DFT results

ZnPb4Se2Te3 (I-4m2), cell parameters taken from ZnHg4Se2Te3
functional: MACE-MPA-0 (machine-learned potential)
remark: without LO-TO splitting
highest optical phonon frequency at Γ: 231 cm^-1

BaScAl (P4/nmm)
functional: PBEsol
mean density of states in a window of roughly ±0.2 eV centred on E_F: 0.832 states/eV per atom
modulus of rigidity (Hill average): 15.32 GPa
VRH Young's modulus: 39.32 GPa
elastic stiffness c11: 55.53 GPa
elastic stiffness c12: 11.58 GPa
elastic stiffness c13: 23.81 GPa

PbTiF6 (Fm-3m), +1.5% uniaxial strain along [001]
functional: PBEsol
static dielectric constant: 15.3

cinnabar-phase cadmium telluride, +1% [1-100] uniaxial strain
functional: Stillinger-Weber (force field)
remark: without LO-TO splitting
highest optical phonon frequency at Γ: 142 cm^-1
lab value: unstrained CdTe (F-43m): highest zone-centre phonon 141 cm⁻¹ (Raman scattering)

B2NP (I-42d), at p = 3 GPa
functional: HSE06
calculated E_g^dir: 3.436 eV

Ba2Pt2RhAuB4 (C222)
functional: vdW-DF3-opt2
average volume per atom: 17.7 Å3/atom

AgCuAlGaTe4 (I-4)
functional: LDA
average volume per atom: 27.9 Å3/atom

Co2TaSi2 (Fmmm)
functional: TM
mean density of states in a window of roughly ±0.4 eV centred on E_F: 0.500 states/eV per atom